Calculated properties

| formula | symmetry | case | method | remark | result | observed |
|---|---|---|---|---|---|---|
| In2GaAlN4 | I-4 | neutral Ga interstitial, 32-atom cell, from the pure elements | PBEsol | doubtful: it includes the strain energy of another functional's geometry | formation enthalpy 5.96 eV | - |
| Ca2GaSn | Amm2 | (010) surface, 6.8 Å film | PBE | - | work function Φ 3.36 eV | - |
| MoSTe | #160 | two-dimensional structure, 1 ML | LDA | doubtful | EA 3.67 eV | - |
| Ba$_{3}$ZrTi$_{2}$O$_{9}$ | #35 | neutral O monovacancy (VO) (next to 1 Ti and 1 Zr), 30 atoms per supercell, pure elements as reference | PBE | doubtful: it includes the strain energy of another functional's geometry | formation enthalpy 5.85 eV | - |
| AgAl | #187 | (11$\bar{2}$0) facet, d$_{slab}$ = 5.8 Å | WC | doubtful | mean density of states in a window of roughly ±0.2 eV centred on E$_{F}$ 0.318 states/eV per atom | - |
| cubic Mo$_{4}$GaS$_{8}$ | - | (001) facet, d$_{slab}$ = 4.8 Å | PBEsol | - | net magnetic moment μ 0.02 μB per atom | - |
| CdHgZn2Se2S2 | Pm | Li substituting for Hg, 1 in 4 | r²SCAN | - | substitution energy E$_{sub}$ -1.32 eV | - |
| fluorite-type PtAl2 | Fm-3m | (110) surface, 16.8 Å film | PBEsol | - | work function Φ 4.59 eV | - |
| SnGe$_{5}$N$_{8}$ | #166 | O substitutional on N (ON) (next to 4 Ge), 1-in-16 replacement | PBE | doubtful: it includes the strain energy of another functional's geometry | substitution energy E$_{sub}$ -1.60 eV | - |
| BeZn$_{3}$S$_{3}$Se | #160 | - | PET-MAD-S 1.6 (machine-learned potential) | without LO-TO splitting | highest optical phonon frequency at Γ 609 cm^-1 | - |
| tin(IV) nitride (Sn$_{3}$N$_{4}$) | #159 | Ge substitutional on Sn (GeSn) (site 1 of 2), 1-in-12 replacement | PBEsol | - | substitution energy E$_{sub}$ -0.63 eV | - |
| body-centered tetragonal indium | - | (101) facet, d$_{slab}$ = 10.8 Å | PBE | - | surface energy per unit area 0.32 J/m2 | In (I4/mmm): mean surface energy = 0.674 J/m² (high temperature, near melting point) |
| LiTi3S6 | P-3m1 | neutral Li-on-Ti antisite (site 2 of 2), 30-atom cell, from the pure elements | AM05 | doubtful: it includes the strain energy of another functional's geometry | formation enthalpy 2.86 eV | - |
| brookite TiO2 | Pbca | (010) surface, 4.6 Å film | PBEsol | - | EA 4.75 eV | TiO2 (phase not stated): electron affinity = 4.1 eV (from conduction band minimum versus vacuum) |
| MgNiCr$_{2}$O$_{8}$ | #12 | - | PBEsol | - | largest atomic spin magnetic moment 1.385 μ_B; ΔE$_{mix}$ vs. Cmcm MgCrO$_{4}$ and Cmcm NiCrO$_{4}$ -1.503 meV/atom | - |
| MoSiC2 | P-4m2 | Al substituting for Mo, 1 in 8 | PET-OMat-S (machine-learned potential) | - | substitution energy E$_{sub}$ -1.80 eV | - |
| ZnSiO3 | P-1 | neutral Cu interstitial, 30-atom cell, from the pure elements | PBEsol | - | formation enthalpy 3.55 eV | - |
| 1T-NiTe2 | P-3m1 | (10-10) surface, 10.0 Å film | PBEsol | - | work function Φ 4.78 eV | NiTe2 (P-3m1): work function = 4.5 eV (single crystal, (0001) face, 300 K, low-energy cutoff in two-photon photoemission) |
| Sr2TiGeO6 | Fm-3m | N substituting for O, 1 in 24 | PBEsol | - | net μ$_{spin}$ per cell 1 μ_B; largest atomic spin magnetic moment 0.407 μ_B | - |
| CuPt-ordered GaAlAs2 | R3m | (11-20) surface, 4.0 Å film | HSE06@PBE | - | VBM depth below vacuum 5.81 eV | - |
| zinc-blende aluminium phosphide | - | (110) facet, d$_{slab}$ = 7.7 Å | r²SCAN | - | EA 4.22 eV | - |
| HfTiO4 | I-4m2 | - | PBEsol | doubtful | hole conductivity effective mass (directional harmonic mean) 2.449 m_0 | - |
| InP | - | (110) film, about 8 Å thick, with Bi for the outermost P | PBEsol | - | mean distance to the closest neighbouring atom 2.589 Å; out-of-plane distance between the outermost atoms 7.735 Å; substituent–host nearest-neighbor distance in the film 2.808 Å | - |
| B1 sodium bromide | - | (110) facet, d$_{slab}$ = 4.2 Å | PBEsol | - | EA 2.25 eV | NaBr (Fm-3m): electron affinity = 0.4 eV (experimental parameter quoted from the review by Poole et al.) |
| Pb$_{5}$S$_{4}$Se | #166 | (11$\bar{2}$0) facet, d$_{slab}$ = 4.2 Å | LDA | - | EA 3.26 eV | - |
| TaNbP$_{2}$ | #44 | - | rSCAN | doubtful: it includes the strain energy of another functional's geometry | formation energy -1.08 eV/atom | - |
| MnCs2H3F3 | Fmm2, no. 42 | - | r²SCAN | - | largest atomic spin magnetic moment 2.866 μ_B | - |
| bütschliite K$_{2}$CaC$_{2}$O$_{6}$ | - | neutral K monovacancy (VK), 33 atoms per supercell, pure elements as reference | LDA | doubtful: it includes the strain energy of another functional's geometry | formation enthalpy 4.33 eV | - |
| NbH | I4/mmm | (001) surface, 9.8 Å film | PBE | doubtful: it includes the strain energy of another functional's geometry | surface energy per unit area 2.41 J/m2 | - |
| indium(III) nitride (InN) | - | (11$\bar{2}$0) facet, d$_{slab}$ = 5.4 Å | r²SCAN | - | VBM depth below vacuum 5.31 eV | - |
| rock-salt barium selenide | #225 | (001) facet, d$_{slab}$ = 13.1 Å | TPSS | doubtful: it includes the strain energy of another functional's geometry | surface energy per unit area 0.26 J/m2 | - |
| GST-225 (Ge$_{2}$Sb$_{2}$Te$_{5}$) | #8 | (010) facet, d$_{slab}$ = 12.2 Å | PBE | - | surface energy per unit area 0.11 J/m2 | - |